DFT results

At the GGA-PBEsol level, a (11-20) slab of InN (thickness t = 9.0 Å) shows an ionization potential (IP) of 5.42 eV.

At the HSE06@PBE level, a (0001) slab of α-quartz GeO2 (space group P3121) (thickness t = 7.6 Å) shows an ionization potential (IP) of 9.63 eV.

According to RPBE, the (11-20) surface of MgCd3SSe3 (space group R3m) (4.2 Å film) has an ionization potential (IP) of 5.88 eV.

According to HSE06@PBE, a two-dimensional (2D) nanosheet of alpha-GeSe (2 monolayers) has an ionization potential (IP) of 4.79 eV. In experiments on GeSe (orthorhombic (GeS-type, Pnma)), the ionisation energy is 5.47 eV (photoemission).

At the GGA-PBEsol level, the (110) surface of zinc-blende InP (space group F-43m) (8.3 Å film) shows an ionization potential (IP) of 5.23 eV. Experiment gives it an ionisation energy of 5.85 eV ((110) face, photoemission).

According to GGA-PBE, a (11-20) slab of In2NAs (space group P3m1) (thickness t = 5.9 Å) has an ionization potential (IP) of 4.95 eV.

At the GGA-PBEsol level, the (001) surface of rutile-type CaBr2 (space group P42/mnm) (6.6 Å film) shows an ionization potential (IP) of 5.82 eV.

At the HSE level, a two-dimensional (2D) nanosheet of Sn3S2Te3Se (remark: doubtful) shows an ionization potential (IP) of 5.92 eV.